Simulation summary

crystal & space group & case & measured & theory & volume per atom [Å³/atom] \\
\hline
MnCr2O5 & C2/c & - & - & DFT-r2SCAN & 10 \\
Y3InC & Pm-3m & - & - & DFT-r2SCAN & 24 \\
CsOs(PO4)2 & P-3 & - & - & DFT-r2SCAN & 16 \\
Li3InCl6 & C2 & - & - & DFT-r2SCAN & 22 \\
NaCaYF6 & P-6 & - & - & DFT-r2SCAN & 12 \\
V2AlB6 & R-3m & no spin & - & DFT-r2SCAN & 8 \\
CaSi2CN2 & Cc & - & - & DFT-r2SCAN & 12 \\
anti-K2NiF4-type Ba4Bi2O & - & - & - & DFT-PBE & 38 \\
YAlCO & P6_3mc & - & - & r2SCAN+D4 & 13 \\
Zn2Ru5Se10S2 & Pca2_1 & - & - & DFT-r2SCAN & 18 \\
TlInBrCl & P2_1/m & - & - & r2SCAN+rVV10 & 30 \\
Rb2GeCl4 & I4/mmm & - & - & DFT-r2SCAN & 32 \\
NiPdSi & P4/nmm & no spin & - & DFT-r2SCAN & 13 \\
BaPt2Cd4 & P42/mnm & - & volume 22.34 Å³/atom (293 K, diffraction) & DFT-r2SCAN & 23 \\
Rb4AuI3 & I4/mmm & - & - & DFT-r2SCAN & 49 \\
AuPS4 & P4_2/mcm & - & AuPS4 (P-1): volume 26.50 Å³/atom (diffraction) & DFT-r2SCAN & 32 \\
SrMnSb2 & Pnma & - & - & r2SCAN+rVV10 & 28 \\
monoclinic chromous sulfide & - & - & CrS (P63/mmc): volume 14.81 Å³/atom (diffraction) & DFT-r2SCAN & 17 \\
HfTiC & F-43m & - & - & rev-vdW-DF2 & 15 \\
KSb & P21/c & - & volume 37.39 Å³/atom (diffraction) & DFT-r2SCAN & 39 \\
MgBe3Si4N8 & P2_1 & - & - & DFT-PBEsol & 9 \\
SrFe3O4 & Pm-3n & - & - & r2SCAN+U & 12 \\
K2AgBi & Cmcm & - & K2AgBi (C2221): volume 35.01 Å³/atom (diffraction) & r2SCAN+rVV10 & 35 \\
LiFeRuO4 & Imma & - & - & r2SCAN+U & 10 \\